DFT results

PET-OMat-S+D3(BJ) (machine-learned potential) run on Cu2MgGeTe4 in I-42m finished: formation energy = -0.20 eV per atom
r2SCAN run on Mg4RbP2As in P4/mmm finished: theoretical band gap = 1.51 eV
rMS-RPBEl run on AlNiMn in P4/nmm finished: density of states within about 0.2 eV of the Fermi level = 0.877 states/eV per atom
vdW-DF3-opt1 run on Kr in P6_3/mmc, under 2 GPa pressure (remark: without LO-TO splitting) finished: highest zone-center phonon frequency = 98 cm⁻¹
PBEsol run on AuNaGeSe2 in P2/c finished: theoretical band gap = 0.56 eV
PBEsol+DMFT run on rhombohedral CuLaO3, uniaxial strain ε = +1.2% along [11-20] finished: largest lasting moment of a d shell in the paramagnet = 0.107 μB, largest instantaneous moment of a d shell = 0.941 μB, mass enhancement of the quasiparticles = 1.318
N12 run on AuPtBa2 in Amm2, under 1.5 GPa pressure finished: density of states within about 0.2 eV of the Fermi level = 0.542 states/eV per atom, mean Fermi velocity = 5.262 10⁵ m/s
r2SCAN run on Lu2MgGeO6 in R3, -2.4% isotropic strain within the (0001) plane finished: lattice constant a = 5.201 Å, lattice constant c = 13.81 Å, density = 8.361 g/cm³, mean distance to the nearest neighbour = 1.952 Å, shortest distance from O to its first shell of neighbours = 1.864 Å, longest distance from O to its first shell of neighbours = 2.303 Å
r2SCAN run on TiSiC2 in P3m1, under 6 GPa pressure finished: volume = 11.3 Å³ per atom
SevenNet-0 (machine-learned potential) run on RhZr2Ge in P2_1/m (remark: without LO-TO splitting) finished: highest zone-center phonon frequency = 219 cm⁻¹
r2SCAN run on Ti3S2Se4 in P-3m1 finished: density of states within about 0.2 eV of the Fermi level = 0.201 states/eV per atom
HSE06 run on Cu2Mg2Ba in I4/mmm finished: volume = 24.5 Å³ per atom
PBEsol run on CuAu2Ti in P4/mmm finished: elastic constant C12 = 144.7 GPa, elastic constant C13 = 164.1 GPa, elastic constant C33 = 180.1 GPa, elastic constant C44 = 93.74 GPa, largest spin moment on one atom = 0.504 μB, Poisson's ratio (Hill average) = 0.401
PBEsol run on MgZnPbSnS4 in P2/m finished: volume = 20.6 Å³ per atom
WC run on K4Na3AgO4 in I-42m finished: formation energy = -1.09 eV per atom
PBEsol run on AlCa4As in P4/mmm finished: formation energy = -0.51 eV per atom
PET-OMat-S (machine-learned potential) run on Zn5S3SeTe in R3m, (10-10) plane strained biaxially by +3%, remaining dimensions unchanged finished: energy relative to the unstrained cell = 16.52 meV/atom, mean in-plane stress, positive in tension = 3.640 GPa
vdW-DF3-opt2 run on CaTiGa in P4/nmm finished: volume = 22.4 Å³ per atom
PET-OMat-S (machine-learned potential) run on Be2Si2P3Sb in C2 (remark: without LO-TO splitting) finished: highest zone-center phonon frequency = 572 cm⁻¹
PET-OMat-S+D3(BJ) (machine-learned potential) run on γ-InSe finished: volume = 29.3 Å³ per atom
r2SCAN run on Y3LiCu2 in P4/mmm finished: density of states within about 0.2 eV of the Fermi level = 0.658 states/eV per atom, Drude plasma energy (mean over directions) = 4.148 eV, Drude plasma energy (in the basal plane) = 4.432 eV, Drude plasma energy (along c) = 3.513 eV, resistivity times mean free path, ρλ (mean over directions) = 13.85 10⁻¹⁶ Ω m², resistivity times mean free path, ρλ (in the basal plane) = 12.37 10⁻¹⁶ Ω m²
AM05 run on L12 SnPd3 finished: volume = 15.6 Å³ per atom [experimental value: volume 15.61 Å³/atom (diffraction)]
PET-OMat-S (machine-learned potential) run on GaNi2Ti3 in P4/mmm (remark: without LO-TO splitting) finished: highest zone-center phonon frequency = 264 cm⁻¹
PBEsol+D3 run on Mg2SiSe4 in I-42m (remark: doubtful: it relaxed to a cell whose proportions differ from the given one's by over 8%) finished: mean electron effective mass = 0.24 electron masses
PBEsol run on CeNa2CsCl6 in R3 finished: formation energy = -2.04 eV per atom
PBEsol+D3(BJ) run on SnMg6O8 in Fm-3m (remark: without LO-TO splitting) finished: highest zone-center phonon frequency = 623 cm⁻¹
r2SCAN run on Ga2NAs in P3m1, -0.5% biaxial strain in the (0001) plane finished: resistivity times mean free path, ρλ (along c) = 99.01 10⁻¹⁶ Ω m², energy relative to the unstrained cell = 0.523 meV/atom, mean in-plane stress, positive in tension = -1.055 GPa
PBEsol run on CuIrSr2N2 in Pmmm finished: bulk modulus = 106 GPa
LDA run on Fe3Ta2Sc in P4/mmm finished: density of states within about 0.4 eV of the Fermi level = 0.881 states/eV per atom, spin polarisation near the Fermi level = 26.92 %, largest spin moment on one atom = 0.660 μB
LDA run on Cd2PbS2Se in Cmc2_1 (remark: without LO-TO splitting) finished: highest zone-center phonon frequency = 295 cm⁻¹
PBEsol run on SrCa2O3 in Immm finished: hole mass (harmonic mean over directions) = 1.177 m_e, shear modulus (Hill average) = 26.93 GPa, Young's modulus (Hill average) = 73.28 GPa, Poisson's ratio (Hill average) = 0.360, longitudinal speed of sound in a polycrystal = 5.662 km/s
SevenNet-0 (machine-learned potential) run on Ag8TeF6 in R-3 finished: elastic constant C44 = 15.46 GPa, Poisson's ratio (Hill average) = 0.393, longitudinal speed of sound in a polycrystal = 3.099 km/s, transverse speed of sound in a polycrystal = 1.301 km/s, elastic Debye temperature = 172.9 K